DFT results

crystal, symmetry, system, measured, theory, result
GaBrI2, "C2/m, no. 12", -, -, PET-OMAD-S+D3(BJ) (machine-learned potential), lowest optical phonon at the zone centre (negative if imaginary) 26.74 cm⁻¹
wurtzite gallium(III) phosphide, -, pressure: 2 GPa, "GaP (P63mc): band gap = 2.19 eV (nanostructure, film, 10 K, photoluminescence excitation)", DFT-HSE06, theoretical band gap 2.21 eV
In5AlAs6, "P3m1, no. 156", -, -, DFT-PBEsol, formation energy -0.21 eV per atom
SnBrI3, P21, at 2 GPa, -, CAM-B3LYP, theoretical smallest direct gap 4.746 eV